r2SCAN predicts that the magnesium mercury zinc selenide Mg2HgZn2Se5 in I-4m2 has a heat of formation of -0.96 eV atom⁻¹.
AFQMC gives Li3ClBr2 in Imm2 an energy of cohesion of 3.411 eV atom⁻¹.
PBEsol gives LiGeNO in R3m a V/N of 10.7 A^3/atom.
PBEsol gives Cd2Na2RbKTe4 in C222 a me* of 0.14 m0.
mTASK gives SnPb5S4Se2 in P-3m1 ((11-20) biaxial strain, ε = +2.4%) a calculated bandgap of 1.15 eV.
HLE16 gives GaAlZn2Ag2Te6 in P1 (under 6 GPa) a calculated bandgap of 1.15 eV.
r2SCAN+rVV10 gives the yttrium indium nitride Y3InN in Pm-3m a V/N of 22.0 A^3/atom.
vdW-DF gives hexagonal Sb2Te in P-3m1 (-0.8% uniaxial strain along [1-100]) a calculated bandgap of 0.00 eV.
HSE06 predicts that the copper tin tungsten selenide Cu6SnWSe8 in F-43m has a V/N of 23.0 A^3/atom.
r2SCAN+SOC gives AuCu4In in F-43m (remark: doubtful: it includes the strain energy of another functional's geometry) a heat of formation of -0.03 eV atom⁻¹.
r2SCAN predicts that the potassium bismuth oxide KBiO2 in C2/c has a shortest bond length from Bi to its first coordination sphere of 2.086 Å and a first-shell Bi bond distance (max.) of 2.340 Å.
LDA gives TiCu2 in P6/mmm (remark: without LO-TO splitting) a highest phonon wavenumber at q = 0 (without LO–TO splitting) of 254 cm^-1.
PBEsol gives the magnesium vanadium nitride Mg2VN3 in C2/c (remark: doubtful) a mean electronic dielectric constant ε∞ of 9.042 and a long-wavelength index of refraction (isotropic average) of 3.007.
PET-OMAD-S (machine-learned potential) predicts that InNa2AsI6 in R3 has a heat of formation of -0.77 eV atom⁻¹.
PBEsol predicts that RbCsHOF in Cm has a low-frequency dielectric constant of 11.6.
PBEsol gives the palladium selenide Pd3Se2 in R32 a stiffness matrix element C33 of 163.6 GPa, a stiffness matrix element C44 of 36.19 GPa, an isotropically averaged Drude plasma energy of 3.405 eV, a Drude plasma frequency for light polarized in the basal plane of 3.353 eV, a c-axis Drude plasma frequency of 3.506 eV and a bulk resistivity × MFP, directional mean of 21.71 10⁻¹⁶ Ω m².
PBEsol+DMFT predicts that intermetallic Pt3Ni2Au in P4/mmm (under 5 GPa) has a maximum PM-phase persistent d-shell moment of 0.341 μ_B, a maximum short-time (τ = 0) d-shell moment of 1.058 μ_B and an effective mass enhancement of 1.509.
PBEsol gives the cesium lutetium oxide CsLuO2 in P63/mmc a low-frequency dielectric constant of 18.3.
r2SCAN+SOC predicts that intermetallic ScTiAg in P4/nmm has a V/N of 19.2 A^3/atom.
r2SCAN predicts that Cu2Ag in Cmcm (on the lattice of Cu2In) has a λe-ph of 0.267 and an electronic mean free path at room temperature of 18.42 nm.
PBEsol gives Al2ZrSr2BaO9 in P-3m1 a heat of formation of -2.89 eV atom⁻¹.
PBEsol gives In4SiGeS2Te4 in Amm2 (under 1 GPa) a near-Fermi-level density of states (DOS, window half-width ≈ 0.4 eV) of 0.393 states/eV per atom.
WC predicts that Zn5CdS4Se2 in P3m1 has a V/N of 21.0 A^3/atom.
HSE06 gives the cadmium zinc selenide CdZn4Se5 in I-4m2 (at the lattice parameters of MgZn4Se5) a calculated bandgap of 2.15 eV. Measurements on Cd0.2Zn0.8Se (alloy, zincblende, F-43m) find a band gap of 2.37 eV (film, 300 K, spectroscopic ellipsometry).